Computed values

Within MS2, rutile magnesium fluoride (space group P4₂/mnm) is found to have a theoretical min. direct gap of 7.54 eV. When MgF2 (P42/mnm) is measured, the band gap is 12.2 eV.
Within BLYP, alpha-phosphorus sesquisulfide (remark: it relaxed far from the starting structure) is found to have an atomic volume of 117.3 Å³ per atom. Experimentally, P4S3 (Pnma) has a volume of 24.29 Å³/atom (diffraction).